| Compound | Symmetry | System | Theory | Remark | Result | measured |
|---|---|---|---|---|---|---|
| ZrRuAl | Cmcm, orthorhombic | - | DFT-HSE06 | doubtful: it includes the strain energy of another functional's geometry | E_f -0.77 eV atom⁻¹ | - |
| Co3Ni2 | R-3m, rhombohedral | (10-11) surface, 8.5 Å thick | EAM (force field) | - | γ_surf 2.17 J m-2 | - |
| Ca2Y3S6 | C2/m, monoclinic | - | DFT (LDA) | doubtful | DOS near EF (about ±0.4 eV) 0.243 states/eV per atom | - |
| In2SiS2Se | P-1, triclinic | sheet, 1-layer-thick film | DFT (LDA) | - | conduction band minimum below the vacuum level 3.11 eV | - |
| Ba2LaRuO6 | R-3, rhombohedral | substitutional Zn impurity at the Ru site (Zn(Ru)), 1 out of 4 | DFT-PBEsol | not the ground state | ΔE_sub 2.78 eV | - |
| Ba5BiSbO2 | Cm, monoclinic | - | PBEsol+D3 | - | V/N 32.6 Å³/atom | - |
| Cu3SbSe4 | I-42m, tetragonal | substitutional Mn impurity at the Cu site (Mn(Cu)) (site 2 of 2), 1 out of 12 | DFT-PBEsol | - | DOS near EF (about ±0.4 eV) 0.417 states/eV per atom; spin polarization near EF 2.33 %; net spin magnetization integrated over the cell 3.693 Bohr magnetons; highest spin moment of any atom 3.702 Bohr magnetons | - |
| chalcopyrite CuAlS2 | - | substitutional Pd impurity at the Al site (Pd(Al)), 1 out of 8 | DFT-HSE06 | doubtful: the run may have ended in a false, metastable or unconverged electronic or spin state | theoretical widest DOS gap near the Fermi level EF 2.181 eV; theoretical HOMO-LUMO gap 0.000 eV; net spin magnetization integrated over the cell 1 Bohr magnetons; highest spin moment of any atom 0.428 Bohr magnetons | undoped CuAlS2 (I-42d): band gap 3.5 eV (optical absorption and thermoreflectance) |
| BaSi2-type SrGe2 | - | neutral interstitial Ar (Ar(i)), calculated in a cell of 24 atoms | DFT-PBEsol | - | maximum change in position of a host atom 1.866 Å | - |
| MnPd9Ag2 | P4/mmm | Co substituting for Pd (site 1 of 4), 1 in 18 | DFT-PBEsol | - | ΔE_sub 0.55 eV | - |
| Cu8In6Sn6Bi3Sb | Pm, monoclinic | - | DFT-HSE06 | - | DOS near EF (about ±0.4 eV) 0.317 states/eV per atom | - |
| SrGa6 | P4/mmm, tetragonal | - | WC | - | DOS near EF (about ±0.4 eV) 0.307 states/eV per atom | - |
| ZrW2O8 | P-3m1, trigonal | - | rev-vdW-DF2 | - | E_f -2.59 eV atom⁻¹ | - |
| Cs3Tl2GaO6 | C2/m | - | DFT-PBEsol | - | V/N 16.7 Å³/atom | - |
| Mn2Rh6B | Fm-3m | (111) surface, 13.4 Å film | DFT-PBEsol | - | DOS near EF (about ±0.2 eV) 1.285 states/eV per atom; spin polarization near EF 36.90 %; highest spin moment of any atom 3.900 Bohr magnetons | - |
| triclinic BiTaO4 | - | substitutional Mg impurity at the Bi site (Mg(Bi)) (site 1 of 2), 1 out of 4 | WC | - | net spin magnetization integrated over the cell 0.989 Bohr magnetons; highest spin moment of any atom 0.197 Bohr magnetons | - |